Benchmark for RbMnF4 (P21/c)

Bulk modulus. Experiment gives 49 GPa (powder, 295 K, energy-dispersive X-ray diffraction under pressure). Calculations give 41.8 GPa with r²SCAN+U.

Volume. In the lab it is 15.33 Å³/atom (293 K, diffraction). Calculations give 16.33 Å³/atom with PBE+U and 15.34 Å³/atom with r²SCAN+U.

Curie-Weiss temperature. Experiment gives -7 K (powder, magnetic susceptibility). Calculations give 89 K with r²SCAN+U.